Calculations on tetragonal Si<sub>2</sub>C<sub>3</sub> [I-4m2] with GFN1-xTB (tight binding) yield a mean electron effective mass of 0.54 electron masses. With DFT-PBEsol, we obtain for monoclinic hafnium titanium oxide (HfTiO<sub>4</sub>) [P2<sub>1</sub>] (remark: doubtful) a hole mass (harmonic mean over directions) of 2.738 m_e. With DFT-PBEsol, we obtain for monoclinic sodium calcium tin oxide (Na<sub>2</sub>CaSnO<sub>4</sub>) [C2/m] (+1.6% biaxial strain in (010), no Poisson relaxation) a theoretical band gap of 1.94 eV. Calculations on tetragonal dysprosium manganese mercury germanide (Dy<sub>7</sub>Mn<sub>4</sub>HgGe<sub>12</sub>) [P4/m] with DFT-PBE yield a lattice constant a of 10.56 Å and a lattice constant c of 4.214 Å. Calculations on tetragonal Ge<sub>5</sub>SiN<sub>8</sub> [I-4] (+2.4% biaxial strain in (001), no Poisson relaxation) with DFT (LDA) yield a theoretical smallest direct gap of 1.841 eV. With GW (G0W0 from PBE), we obtain for GaAlN2 [P3m1] (+3% biaxial strain in the (0001) plane) a theoretical smallest direct gap of 3.736 eV. With PW91, we obtain for tetragonal intermetallic RuNi<sub>2</sub>AgAl<sub>4</sub> [P4/mmm] (remark: doubtful: it includes the strain energy of another functional's geometry) a formation energy of -0.45 eV per atom. With rev-vdW-DF2, we obtain for trigonal GaB<sub>3</sub>N<sub>2</sub>P<sub>2</sub> [P3m1] a volume of 14.1 Å³ per atom. With HSEsol, we obtain for 2H delafossite AlAgO<sub>2</sub> a theoretical smallest direct gap of 4.265 eV. Calculations on VSn2 [P6422] (+3.6% uniaxial strain along [0001], other dimensions held) with DFT-PBEsol yield a net magnetic moment of 0.25 μB per atom. Calculations on rhombohedral MoTiCN [R3m] with DFT-PBE yield a density of states within about 0.2 eV of the Fermi level of 0.393 states/eV per atom and a mean Fermi velocity of 5.160 10⁵ m/s. With DFT-PBE, we obtain for Cu3Ge [P-6m2] (+1.5% biaxial strain in the (0001) plane, other dimensions held) (remark: doubtful) an energy relative to the unstrained cell of 4.329 meV/atom. With PET-OMAD-S (machine-learned potential), we obtain for tetragonal In<sub>3</sub>As<sub>2</sub>Sb [I-4m2] a formation energy of -0.14 eV per atom. With DFT-r2SCAN, we obtain for tetragonal BiTh<sub>2</sub>PTe<sub>2</sub> [P-4m2] a density of 9.171 g/cm³, a mean distance to the nearest neighbour of 3.180 Å, a lattice constant a of 4.367 Å, a lattice constant c of 9.107 Å and a mean distance from the Bi site to its 8 nearest neighbours of 3.138 Å. Calculations on monoclinic magnesium cadmium zinc oxide (MgCdZnO<sub>3</sub>) [Cm] (P = 12 GPa) with DFT (LDA) yield a hole mass (harmonic mean over directions) of 0.525 m_e. Calculations on cubic HgTe [F-43m] (+2.4% strain along [001], no Poisson relaxation) with revPBE+D3(BJ) yield a lowest optical phonon at the zone centre (negative if imaginary) of 108.4 cm⁻¹. With DFT-PBEsol, we obtain for monoclinic SnGe<sub>6</sub>Si [Cm] (-3% (001) biaxial strain) a density of states within about 0.2 eV of the Fermi level of 0.061 states/eV per atom, an energy relative to the unstrained cell of 19.06 meV/atom and a mean in-plane stress, positive in tension of -4.341 GPa. Calculations on rhombohedral Si<sub>3</sub>C [R3m] (under uniaxial strain of -2% in the [0001] direction) with DFT-PBE (remark: doubtful) yield an energy relative to the unstrained cell of 4.604 meV/atom. Calculations on tetragonal GaN<sub>5</sub>O<sub>14</sub> [I-4] (P = 3 GPa) with r2SCAN+D3(BJ) yield a lattice constant a of 8.615 Å, a lattice constant c of 5.719 Å, a density of 2.846 g/cm³, a mean distance to the nearest neighbour of 1.265 Å, a shortest distance from O to its first shell of neighbours of 1.133 Å and a longest distance from O to its first shell of neighbours of 1.340 Å. Experimentally, GaN5O14 (I-4) at ambient pressure has a = 9.277, c = 6.115 Å (single crystal, 298 K, single-crystal X-ray diffraction). With DFT-PBE, we obtain for tetragonal SnGeSi<sub>6</sub> [P-42m] a volume of 22.5 Å³ per atom. Calculations on tetragonal tantalum telluride (TaTe<sub>4</sub>) [P4/mcc] with DFT-PBEsol yield a volume of 28.8 Å³ per atom. As measured, TaTe4 (P4cc) has a volume of 28.89 Å³/atom (diffraction). With DFT-PBE, we obtain for orthorhombic tungsten molybdenum nitride (WMoN<sub>2</sub>) [Pmm2] (-1% (010) biaxial strain) a lattice constant a of 2.843 Å, a lattice constant b of 2.899 Å, a lattice constant c of 4.930 Å, a density of 12.58 g/cm³, a mean distance to the nearest neighbour of 2.174 Å and a shortest distance from Mo to its first shell of neighbours of 2.187 Å. Calculations on cubic SrTiO3 [Pm-3m] (at 2 GPa) with GW (G0W0 from PBE) yield a theoretical band gap of 3.34 eV. As measured, SrTiO3 (Pm-3m) at ambient pressure has a band gap of 3.2 eV (bulk). Calculations on monoclinic Al<sub>2</sub>Sc<sub>2</sub>InYN<sub>6</sub> [C2] (under uniaxial strain of -0.8% in the [010] direction) with DFT-PBE yield a lattice constant a of 5.554 Å, a lattice constant b of 9.448 Å, a lattice constant c of 5.551 Å, a density of 5.278 g/cm³, a mean distance to the nearest neighbour of 2.137 Å and a shortest distance from In to its first shell of neighbours of 2.276 Å.